| Crystal | Symmetry | Functional | Remark | Result | experimental value |
|---|---|---|---|---|---|
| As2GaIn2P | P3m1 | PET-OMat-S (machine-learned potential) | - | Hill shear modulus 28.69 GPa; aggregate Young's modulus Y (VRH) 73.01 GPa; single-crystal elastic constant C11 93.81 GPa; single-crystal elastic constant C12 33.88 GPa; single-crystal elastic constant C13 29.05 GPa; single-crystal elastic constant C33 109.9 GPa | - |
| ordered Cd0.5Hg0.5Te | P-4m2 | PBEsol | doubtful | Hill shear modulus 10.84 GPa; aggregate Young's modulus Y (VRH) 29.92 GPa; νH 0.380; longitudinal acoustic velocity (polycrystalline average) 2.860 km s⁻¹; transverse elastic wave velocity in the polycrystal 1.258 km s⁻¹; ΘD (elastic) 129.9 K | - |
| zinc-blende GaSb | F-43m | PET-OMat-S (machine-learned potential) | - | Hill shear modulus 30.07 GPa; aggregate Young's modulus Y (VRH) 73.96 GPa; single-crystal elastic constant C11 74.13 GPa; single-crystal elastic constant C12 31.41 GPa; single-crystal elastic constant C44 37.81 GPa; νH 0.230 | shear modulus = 34 GPa (polycrystal, 298 K), Young's modulus = 85 GPa (polycrystal, 298 K), C11 = 88.4 GPa (at 298 K, from ultrasonic wave velocities), C12 = 40.37 GPa (zincblende, single crystal, 298 K), C44 = 43.16 GPa (298 K, ultrasonic wave velocities), Poisson's ratio = 0.31 (zincblende) |
| GaAlNP | P3m1 | SevenNet-0 (machine-learned potential) | - | Hill shear modulus 31.83 GPa; aggregate Young's modulus Y (VRH) 85.28 GPa; single-crystal elastic constant C11 116.8 GPa; single-crystal elastic constant C12 67.22 GPa; single-crystal elastic constant C13 67.18 GPa; single-crystal elastic constant C33 172.1 GPa | - |
| Pb5SSe2Te2 | R3m | MACE-MPA-0 (machine-learned potential) | - | Hill shear modulus 21.45 GPa; aggregate Young's modulus Y (VRH) 55.01 GPa; single-crystal elastic constant C11 68.88 GPa; single-crystal elastic constant C12 24.52 GPa; single-crystal elastic constant C13 32.81 GPa; single-crystal elastic constant C33 60.58 GPa | - |
| FHfN | Pmn21 | SevenNet-0 (machine-learned potential) | - | Hill shear modulus 50.99 GPa; aggregate Young's modulus Y (VRH) 136.1 GPa; νH 0.335; longitudinal acoustic velocity (polycrystalline average) 4.929 km s⁻¹; transverse elastic wave velocity in the polycrystal 2.457 km s⁻¹; ΘD (elastic) 341.7 K | - |
| Ca2GeSiSr2 | Pmn21 | PET-MAD-S 1.6 (machine-learned potential) | - | Hill shear modulus 25.58 GPa; aggregate Young's modulus Y (VRH) 61.90 GPa; νH 0.210; longitudinal acoustic velocity (polycrystalline average) 4.632 km s⁻¹; transverse elastic wave velocity in the polycrystal 2.806 km s⁻¹; ΘD (elastic) 296.0 K | - |
| AgO4Sr2 | I4/mmm | SevenNet-l3i5 (machine-learned potential) | - | Hill shear modulus 43.42 GPa; aggregate Young's modulus Y (VRH) 113.8 GPa; single-crystal elastic constant C11 166.0 GPa; single-crystal elastic constant C12 64.01 GPa; single-crystal elastic constant C13 56.98 GPa; single-crystal elastic constant C33 216.1 GPa | - |
| NS3Tl3 | R3m | PET-MAD-S 1.6 (machine-learned potential) | - | Hill shear modulus 7.20 GPa; aggregate Young's modulus Y (VRH) 19.36 GPa; single-crystal elastic constant C11 38.42 GPa; single-crystal elastic constant C12 18.73 GPa; single-crystal elastic constant C13 8.74 GPa; single-crystal elastic constant C33 38.60 GPa | - |
| As3GaIn3P | Amm2 | MACE-MPA-0+D3(BJ) (machine-learned potential) | - | Hill shear modulus 23.31 GPa; aggregate Young's modulus Y (VRH) 61.94 GPa; formation energy referenced to the Amm2 phases of In3GaP4 and In3GaAs4 11.03 meV per atom; νH 0.329; estimated Vickers hardness (empirical correlation) 3.520 GPa; longitudinal acoustic velocity (polycrystalline average) 4.175 km s⁻¹ | - |
| TiCo6Si3Ge3 | P3m1 | PET-OMat-S (machine-learned potential) | - | Hill shear modulus 112.5 GPa; aggregate Young's modulus Y (VRH) 280.6 GPa; highest Gamma-point phonon wavenumber of the calculated cell 429.6 cm-1; formation energy referenced to the P6/mmm phases of TiCo6Ge6 and TiCo6Si6 15.87 meV per atom; νH 0.247; longitudinal acoustic velocity (polycrystalline average) 6.789 km s⁻¹ | - |
| CoCuNi4 | Cm | MACE-MPA-0 (machine-learned potential) | - | Hill shear modulus 82.31 GPa; aggregate Young's modulus Y (VRH) 215.2 GPa; highest Gamma-point phonon wavenumber of the calculated cell 275.3 cm-1; formation energy referenced to the Cm phases of Co5Cu and Ni5Cu -10.22 meV per atom; νH 0.307; longitudinal acoustic velocity (polycrystalline average) 5.755 km s⁻¹ | - |
| ordered Si0.75Ge0.25 | P-4m2 | PET-OMat-S (machine-learned potential) | - | Hill shear modulus 57.39 GPa; aggregate Young's modulus Y (VRH) 138.9 GPa; mixing energy relative to Si and Ge in the Fd-3m structure 15.21 meV per atom; νH 0.210; longitudinal acoustic velocity (polycrystalline average) 7.125 km s⁻¹; transverse elastic wave velocity in the polycrystal 4.315 km s⁻¹ | - |
| diamond-cubic Ge | - | PBEsol | doubtful: the k-mesh, or the interpolation on it, may be too coarse | Hill shear modulus 40.94 GPa; aggregate Young's modulus Y (VRH) 102.3 GPa; single-crystal elastic constant C11 109.0 GPa; single-crystal elastic constant C12 47.48 GPa; single-crystal elastic constant C44 49.56 GPa; νH 0.249 | shear modulus = 56.4 GPa (treated as isotropic solid), Young's modulus = 128 GPa, C11 = 129 GPa (diamond), C12 = 48 GPa (cubic, single crystal, 298 K), C44 = 67.1 GPa (single crystal, 298 K), Poisson's ratio = 0.278 (cubic) |
| zinc-blende ZnS | F-43m | PBEsol | - | Hill shear modulus 34.56 GPa; aggregate Young's modulus Y (VRH) 90.59 GPa; single-crystal elastic constant C11 107.6 GPa; single-crystal elastic constant C12 65.78 GPa; single-crystal elastic constant C44 48.39 GPa; νH 0.311 | shear modulus = 31.2 GPa (β), Young's modulus = 75 GPa (zincblende), C11 = 104.6 GPa (zincblende, 300 K), C12 = 66.6 GPa (zincblende), C44 = 46.1 GPa (cubic, 293 K), Poisson's ratio = 0.32 (β) |
| AlCo4Fe3 | Im-3m | EAM (force field) | - | Hill shear modulus 67.26 GPa; aggregate Young's modulus Y (VRH) 178.1 GPa; formation energy referenced to the Pm-3m phases of CoFe and CoAl -64.09 meV per atom | - |
| C2WZr | P-6m2 | PET-OMat-S (machine-learned potential) | - | Hill shear modulus 136.0 GPa; aggregate Young's modulus Y (VRH) 348.7 GPa; single-crystal elastic constant C11 476.6 GPa; single-crystal elastic constant C12 161.9 GPa; single-crystal elastic constant C13 167.0 GPa; single-crystal elastic constant C33 460.5 GPa | - |
| MgPb7S8 | P2/m | PET-OMAD-S (machine-learned potential) | - | Hill shear modulus 26.54 GPa; aggregate Young's modulus Y (VRH) 68.38 GPa; νH 0.288 | - |
| half-Heusler LiZnAs | F-43m | PET-OMAD-S (machine-learned potential) | - | Hill shear modulus 41.46 GPa; aggregate Young's modulus Y (VRH) 100.3 GPa; single-crystal elastic constant C11 103.3 GPa; single-crystal elastic constant C12 34.75 GPa; single-crystal elastic constant C44 47.07 GPa; νH 0.210 | - |
| InN4ScY2 | I-4m2 | r2SCAN | - | Hill shear modulus 109.3 GPa; aggregate Young's modulus Y (VRH) 272.3 GPa; single-crystal elastic constant C11 316.1 GPa; single-crystal elastic constant C12 96.20 GPa; single-crystal elastic constant C13 115.1 GPa | - |
| Ag5CuSn2 | Pmm2 | PET-OMat-S (machine-learned potential) | - | Hill shear modulus 12.72 GPa; aggregate Young's modulus Y (VRH) 36.10 GPa; νH 0.419 | - |
| CoCu | Pmmn | MEAM (force field) | - | Hill shear modulus 63.93 GPa; aggregate Young's modulus Y (VRH) 169.7 GPa; νH 0.327; longitudinal acoustic velocity (polycrystalline average) 5.346 km s⁻¹; transverse elastic wave velocity in the polycrystal 2.709 km s⁻¹; ΘD (elastic) 398.5 K | - |
| CoNiB | Ima2 | MACE-MPA-0 (machine-learned potential) | - | Hill shear modulus 108.1 GPa; aggregate Young's modulus Y (VRH) 282.8 GPa; νH 0.309; longitudinal acoustic velocity (polycrystalline average) 6.922 km s⁻¹; transverse elastic wave velocity in the polycrystal 3.642 km s⁻¹; ΘD (elastic) 588.9 K | - |
| Co2Mo3Ta3W | R3 | MACE-MPA-0 (machine-learned potential) | - | Hill shear modulus 65.91 GPa; aggregate Young's modulus Y (VRH) 179.0 GPa; highest Gamma-point phonon wavenumber of the calculated cell 177.8 cm-1; formation energy referenced to the P3m1 phases of TaWMo and TaCoMo 16.18 meV per atom | - |
| SrCaBr4 | R-3m | MACE-MPA-0 (machine-learned potential) | - | Hill shear modulus 7.77 GPa; aggregate Young's modulus Y (VRH) 21.48 GPa; single-crystal elastic constant C11 41.10 GPa; single-crystal elastic constant C12 21.40 GPa; single-crystal elastic constant C13 28.38 GPa; single-crystal elastic constant C33 35.09 GPa | - |
| ordered W0.5Mo0.5Te2 | Cm | SevenNet-0+D3(BJ) (machine-learned potential) | - | Hill shear modulus 17.47 GPa; aggregate Young's modulus Y (VRH) 46.90 GPa; νH 0.342 | - |
| C5Hf4NZr2 | Pm | PET-OMat-S (machine-learned potential) | - | Hill shear modulus 170.1 GPa; aggregate Young's modulus Y (VRH) 410.3 GPa; highest Gamma-point phonon wavenumber of the calculated cell 648.3 cm-1; formation energy referenced to the P2/m phases of Hf2ZrN3 and Hf2ZrC3 -43.48 meV per atom; νH 0.206; longitudinal acoustic velocity (polycrystalline average) 6.559 km s⁻¹ | - |
| Sc5Te2VZr | Amm2 | PET-MAD-S 1.6 (machine-learned potential) | - | Hill shear modulus 35.78 GPa; aggregate Young's modulus Y (VRH) 90.41 GPa; highest Gamma-point phonon wavenumber of the calculated cell 285.3 cm-1; formation energy referenced to the P-62m phases of Zr6VTe2 and Sc6VTe2 -18.32 meV per atom; νH 0.263; longitudinal acoustic velocity (polycrystalline average) 4.674 km s⁻¹ | - |
| Hf5N6Zr | P-62m | PET-MAD-S 1.6 (machine-learned potential) | - | Hill shear modulus 177.1 GPa; aggregate Young's modulus Y (VRH) 416.9 GPa; single-crystal elastic constant C11 456.3 GPa; single-crystal elastic constant C12 76.01 GPa; single-crystal elastic constant C13 90.44 GPa; single-crystal elastic constant C33 512.4 GPa | - |
| AsO6PbSb | P312 | MACE-MPA-0 (machine-learned potential) | - | Hill shear modulus 47.21 GPa; aggregate Young's modulus Y (VRH) 122.2 GPa; highest Gamma-point phonon wavenumber of the calculated cell 656.3 cm-1; νH 0.294; longitudinal acoustic velocity (polycrystalline average) 5.007 km s⁻¹; transverse elastic wave velocity in the polycrystal 2.703 km s⁻¹ | - |
| Mg2Bi3SbO12 | Cmm2 | SevenNet-l3i5 (machine-learned potential) | - | Hill shear modulus 58.50 GPa; aggregate Young's modulus Y (VRH) 151.1 GPa; highest Gamma-point phonon wavenumber of the calculated cell 654.8 cm-1; formation energy referenced to the P42/mnm phases of MgBi2O6 and MgSb2O6 2.801 meV per atom; νH 0.292; longitudinal acoustic velocity (polycrystalline average) 5.317 km s⁻¹ | - |
| PtPdSi2 | P21/m | PET-OMat-S (machine-learned potential) | - | Hill shear modulus 64.73 GPa; aggregate Young's modulus Y (VRH) 170.8 GPa; νH 0.319; longitudinal acoustic velocity (polycrystalline average) 4.994 km s⁻¹; transverse elastic wave velocity in the polycrystal 2.575 km s⁻¹; ΘD (elastic) 346.5 K | - |